## wolframite-type InVO₄ (space group P2/c)
GGA-PBEsol results
lowest Γ-point phonon frequency excluding acoustic modes (imaginary reported as negative): 87.94 cm^-1
average lattice thermal conductivity at room temperature: 4.577 W/m·K
lattice thermal conductivity (κxx + κyy + κzz)/3 at room temperature with one isotope per element: 4.580 W/m·K

## Ti₄PAsBiSb (space group P2/m), biaxially strained by +1.5% in the (001) plane
LAK results
computed E_gap: 0.00 eV

## ScZrAl (space group P4/nmm)
mBEEF results
ΔHf: -0.33 eV/atom

## HfTiC (space group Pmn2₁)
r²SCAN+SOC results
electronic DOS in a window of about ±0.2 eV centered on the Fermi energy: 0.568 states/eV per atom

## NiCu₂Si (space group I4/mmm)
BLYP results
atomic volume: 12.3 Å³ per atom

## Na₂MgZrSe₄ (space group P2/m), +1% biaxial strain parallel to (010), zero out-of-plane strain
GGA-PBEsol results
remark: doubtful
static k value: 45.4

## Ta₂O₅ (space group Cmmm)
HSE06 results
atomic volume: 13.7 Å³ per atom
measured: Ta2O5 (Pmmm): volume = 12.73 Å³/atom (diffraction)

## RhNiHg₂ (space group P4/mmm)
MACE-MPA-0 (machine-learned potential) results
remark: doubtful: it relaxed to a cell whose proportions differ from the given one's by over 8%
atomic volume: 16.7 Å³ per atom

## MgZn₂Cl₆ (space group C2/m)
PET-MAD-S 1.6+D3(BJ) (machine-learned potential) results
atomic volume: 21.4 Å³ per atom

## Pt₄Ni₃PdSi₄ (space group I4̄2m)
mBEEF results
remark: doubtful: it includes the strain energy of another functional's geometry
PtNiSi–PtPdSi mixing energy (P4/nmm endmembers as reference): 12.23 meV atom⁻¹

## Zr2N (space group P-3m1)
BEEF-vdW results
ΔHf: -1.16 eV/atom

## ScZrSi₂Sb₂ (space group P4mm)
PET-MAD-S 1.6 (machine-learned potential) results
ΔHf: -0.57 eV/atom